Simulation summary

PET-OMat-S (machine-learned potential) run on Ni1 Zn4 in Im-3m, no. 229 finished: Hill shear modulus = 35.95 GPa, modulus of elasticity (Hill average) = 91.83 GPa, C11 = 103.1 GPa, C12 = 51.43 GPa, C44 = 44.86 GPa, VRH Poisson's ratio = 0.277
PBE+D3 run on rock-salt AgBr finished: Hill shear modulus = 9.41 GPa, modulus of elasticity (Hill average) = 26.33 GPa, C11 = 66.66 GPa, C12 = 32.16 GPa, C44 = 6.11 GPa; vs expt.: shear modulus = 9 GPa (rocksalt), Young's modulus = 24.7 GPa, C11 = 56.3 GPa (cubic, single crystal, 298 K), C12 = 33 GPa (rock-salt, single crystal, 300 K), C44 = 7.2 GPa (300 K)
SevenNet-0 (machine-learned potential) run on In1 Na1 Se1 in P4/mmm, no. 123 finished: Hill shear modulus = 6.53 GPa, modulus of elasticity (Hill average) = 16.17 GPa, C11 = 21.28 GPa, C12 = 12.23 GPa, C13 = -2.82 GPa, C33 = 36.96 GPa
MACE-MPA-0 (machine-learned potential) run on Gd1 Ru3 Si2 in P6/mmm, no. 191 finished: Hill shear modulus = 61.36 GPa, modulus of elasticity (Hill average) = 164.7 GPa, C11 = 244.7 GPa, C12 = 108.3 GPa, C13 = 157.8 GPa, C33 = 236.5 GPa
MACE-MPA-0 (machine-learned potential) run on Ag1 Zn1 in R-3m, no. 166 finished: Hill shear modulus = 24.33 GPa, modulus of elasticity (Hill average) = 66.09 GPa, VRH Poisson's ratio = 0.358, longitudinal sound velocity v_l (polycrystalline) = 3.545 km s⁻¹, S-wave velocity of the polycrystalline material = 1.667 km s⁻¹, Θ_D (elastic) = 219.8 K; vs expt.: Ag1 Zn1 (Pm-3m): Debye temperature = 217 K (from the low-temperature heat capacity, on a polycrystal)
PET-OMat-S (machine-learned potential) run on N1 Sc3 Y1 in Pm-3m, no. 221 finished: Hill shear modulus = 23.49 GPa, modulus of elasticity (Hill average) = 63.42 GPa, C11 = 85.86 GPa, C12 = 62.54 GPa, C44 = 37.43 GPa, VRH Poisson's ratio = 0.350
SevenNet-0 (machine-learned potential) run on Li1 Mn2 Se4 in Fd-3m, no. 227 finished: Hill shear modulus = 11.27 GPa, modulus of elasticity (Hill average) = 30.28 GPa, C11 = 43.99 GPa, C12 = 26.51 GPa, C44 = 13.35 GPa, VRH Poisson's ratio = 0.344
PET-MAD-S 1.6 (machine-learned potential) run on Pb6 Se1 Te5 in P2/m, no. 10 finished: Hill shear modulus = 20.52 GPa, modulus of elasticity (Hill average) = 52.49 GPa, VRH Poisson's ratio = 0.279, longitudinal sound velocity v_l (polycrystalline) = 2.907 km s⁻¹, S-wave velocity of the polycrystalline material = 1.609 km s⁻¹, Θ_D (elastic) = 164.4 K
GFN1-xTB (tight binding) run on β-Si₃N₄, P63 starting geometry finished: Hill shear modulus = 84.81 GPa, modulus of elasticity (Hill average) = 222.7 GPa, C11 = 320.0 GPa, C12 = 159.0 GPa, C13 = 113.2 GPa; vs expt.: shear modulus = 123 GPa (β), Young's modulus = 310 GPa (β, ceramic, isotropic polycrystal), C11 = 438 GPa (β, ceramic, single-crystal constants from X-ray elastic constants via Kröner model, gas-pressure sintered, X-ray diffraction sin²ψ), C12 = 195 GPa (single crystal, Brillouin scattering), C13 = 120 GPa (β)
MACE-MPA-0 (machine-learned potential) run on Fe1 Ni1 O2 in P4/mmm, no. 123 finished: Hill shear modulus = 69.64 GPa, modulus of elasticity (Hill average) = 186.9 GPa, C11 = 291.4 GPa, C12 = 140.3 GPa, C13 = 159.5 GPa, C33 = 275.7 GPa
PET-OMAD-S (machine-learned potential) run on ordered Sc₀.₂₅In₀.₇₅N in Pm-3m, no. 221 finished: Hill shear modulus = 107.9 GPa, modulus of elasticity (Hill average) = 270.5 GPa, C11 = 299.6 GPa, C12 = 124.7 GPa, C44 = 124.1 GPa, VRH Poisson's ratio = 0.254
GGA-PBEsol run on F1 N1 Sn1 in F-43m, no. 216 finished: Hill shear modulus = 79.18 GPa, modulus of elasticity (Hill average) = 203.6 GPa, C11 = 369.5 GPa, C12 = 52.91 GPa, C44 = 47.83 GPa
PET-OMat-S+D3(BJ) (machine-learned potential) run on S5 Se2 Zn7 in R3m, no. 160 finished: Hill shear modulus = 32.08 GPa, modulus of elasticity (Hill average) = 83.77 GPa, C11 = 123.8 GPa, C12 = 49.53 GPa, C13 = 41.60 GPa, C33 = 134.0 GPa
MACE-MPA-0+D3(BJ) (machine-learned potential) run on cubic perovskite PbZrO₃ finished: Hill shear modulus = 76.39 GPa, modulus of elasticity (Hill average) = 198.8 GPa, C11 = 312.9 GPa, C12 = 93.36 GPa, C44 = 59.73 GPa, VRH Poisson's ratio = 0.301; vs expt.: C11 = 212.3 GPa (cubic perovskite, single crystal, paraelectric phase, about 151 K above the antiferroelectric transition, Brillouin light scattering), C44 = 71.3 GPa (cubic perovskite, single crystal, paraelectric phase, about 151 K above the antiferroelectric transition, Brillouin light scattering)
SevenNet-0 (machine-learned potential) run on Bi1 Ca2 Nb1 O6 in Amm2, no. 38 finished: Hill shear modulus = 9.31 GPa, modulus of elasticity (Hill average) = 26.03 GPa, VRH Poisson's ratio = 0.398, longitudinal sound velocity v_l (polycrystalline) = 3.918 km s⁻¹, S-wave velocity of the polycrystalline material = 1.610 km s⁻¹, Θ_D (elastic) = 193.3 K
MACE-MPA-0+D3(BJ) (machine-learned potential) run on ordered In₀.₅Ga₀.₅Se in R3m, no. 160 finished: Hill shear modulus = 17.32 GPa, modulus of elasticity (Hill average) = 43.33 GPa, C11 = 76.00 GPa, C12 = 26.09 GPa, C13 = 8.80 GPa, C33 = 40.66 GPa
PET-OMat-S+D3(BJ) (machine-learned potential) run on LuCuBiI in P3m1 finished: Hill shear modulus = 1.90 GPa, modulus of elasticity (Hill average) = 5.60 GPa, C11 = 39.35 GPa, C12 = 36.77 GPa, C13 = 28.59 GPa, C33 = 34.74 GPa
PBE+D3 run on CdO in Fm-3m finished: Hill shear modulus = 44.10 GPa, modulus of elasticity (Hill average) = 118.4 GPa, C11 = 184.3 GPa, C12 = 95.35 GPa, C44 = 43.84 GPa, VRH Poisson's ratio = 0.342
PET-OMAD-S (machine-learned potential) run on NbTi2W3N6 in P3m1 finished: Hill shear modulus = 196.4 GPa, modulus of elasticity (Hill average) = 490.6 GPa, C11 = 532.6 GPa, C12 = 197.4 GPa, C13 = 207.0 GPa, C33 = 662.2 GPa
Stillinger-Weber (force field) run on Cd1 Hg1 S1 Se1 in P3m1, no. 156 finished: Hill shear modulus = 28.42 GPa, modulus of elasticity (Hill average) = 73.17 GPa, C11 = 96.49 GPa, C12 = 38.15 GPa, C13 = 35.97 GPa, C33 = 103.4 GPa
GGA-PBE run on spinel MgRh₂O₄ in Fd-3m, no. 227 finished: Hill shear modulus = 49.01 GPa, modulus of elasticity (Hill average) = 133.8 GPa, C11 = 211.8 GPa, C12 = 141.2 GPa, C44 = 61.11 GPa
MACE-MPA-0 (machine-learned potential) run on Na2 O4 Si1 Zn1 in C222₁, no. 20 finished: Hill shear modulus = 25.79 GPa, modulus of elasticity (Hill average) = 68.83 GPa, VRH Poisson's ratio = 0.334, longitudinal sound velocity v_l (polycrystalline) = 5.722 km s⁻¹, S-wave velocity of the polycrystalline material = 2.854 km s⁻¹, Θ_D (elastic) = 402.0 K
GGA-PBEsol run on Mn in Im-3m (remark: doubtful) finished: Hill shear modulus = 55.77 GPa, modulus of elasticity (Hill average) = 155.4 GPa, VRH Poisson's ratio = 0.393; vs expt.: Mn (A12, I-43m): Poisson's ratio = 0.236; Mn (I-43m): shear modulus = 79.43 GPa; Mn (complex cubic, I-43m): Young's modulus = 201 GPa
MACE-MPA-0 (machine-learned potential) run on Li6 Ni1 Pb2 in P-62m, no. 189 finished: Hill shear modulus = 13.08 GPa, modulus of elasticity (Hill average) = 33.90 GPa, C11 = 52.58 GPa, C12 = 13.91 GPa, C13 = 16.50 GPa, C33 = 50.34 GPa